1. MnGe (P213), +2% biaxial strain in the (111) plane: HSE06 hybrid DFT density of states within about 0.2 eV of the Fermi level 0.441 states/eV per atom, spin polarisation near the Fermi level -19.22 %, largest spin moment on one atom 3.281 μB [experimental value: unstrained MnGe (B20 cubic, P213): ordered moment = 1.83 μB (for Mn, 10 K, neutron powder diffraction)]
2. TaNi7 (Fm-3m): WC density of states within about 0.2 eV of the Fermi level 1.295 states/eV per atom
3. In2AlAsSb2 (F222), +3% uniaxial strain along [001], other dimensions held: BEEF-vdW density of states within about 0.2 eV of the Fermi level 0.421 states/eV per atom
4. TaRhAu (I4mm, no. 107): vdW-DF-cx density of states within about 0.2 eV of the Fermi level 0.580 states/eV per atom, mean Fermi velocity 3.657 10⁵ m/s
5. NbPt3 (Pm-3m, no. 221), ε_[001] = +1.5%, uniaxial: AM05 density of states within about 0.2 eV of the Fermi level 1.391 states/eV per atom, mean Fermi velocity 2.449 10⁵ m/s
6. Ba2Pt4CuGe3 (P-4m2, no. 115): DFT-LDA density of states within about 0.2 eV of the Fermi level 0.557 states/eV per atom
7. V5Ta (P-62m): HSE06 hybrid DFT density of states within about 0.2 eV of the Fermi level 1.169 states/eV per atom
8. BeNi2Si (P4/mmm, no. 123): r2SCAN meta-GGA density of states within about 0.2 eV of the Fermi level 0.421 states/eV per atom, mean Fermi velocity 6.523 10⁵ m/s, shear modulus (Hill average) 67.49 GPa, Young's modulus (Hill average) 182.6 GPa, elastic constant C11 228.7 GPa, elastic constant C12 204.1 GPa
9. MoFe3 (P63/mmc, no. 194): DFT (PBEsol) density of states within about 0.2 eV of the Fermi level 1.216 states/eV per atom, spin polarisation near the Fermi level -20.26 %, largest spin moment on one atom 0.393 μB
10. MnRuI6 (C2/m, no. 12): r²SCAN+rVV10 density of states within about 0.2 eV of the Fermi level 0.500 states/eV per atom, spin polarisation near the Fermi level -6.34 %, largest spin moment on one atom 4.327 μB
11. Sn2Pb5Si (Pmm2, no. 25): r²SCAN+rVV10 density of states within about 0.2 eV of the Fermi level 0.205 states/eV per atom
12. ReFe (Pmma, no. 51): HSE06 hybrid DFT density of states within about 0.2 eV of the Fermi level 0.632 states/eV per atom, mean Fermi velocity 5.358 10⁵ m/s